DFT results

Measurements on unstrained TiO2 (rutile, P42/mnm) find a highest zone-centre phonon of 826 cm⁻¹ (B2g, highest Raman-active mode). PBEsol gives rutile TiO2 (uniaxial [001] strain of +3%, laterally clamped) (remark: without LO-TO splitting) a highest Γ-point phonon frequency of 764 cm⁻¹.

Experimentally, unstrained ZrV2 (Fd-3m) has a volume of 17.09 Å³/atom (diffraction). LDA predicts that C15 ZrV2 (space group Fd-3m) ((001)-plane biaxial strain: -2.4%) has an average volume per atom of 15.3 Å3/atom.

CHGNet 0.3.0 (machine-learned potential) predicts that a 2D form of MoReS4 (in-plane ε_xx = ε_yy = -1.6%) has an elastic strain energy of 5.800 meV atom⁻¹ and a mean in-plane 2D stress (positive = tensile) of -2.152 N/m.

LDA gives Pb2ZrNbO6 (space group P4mm) a near-Fermi-level density of states (DOS, window half-width ≈ 0.2 eV) of 0.414 states/eV per atom.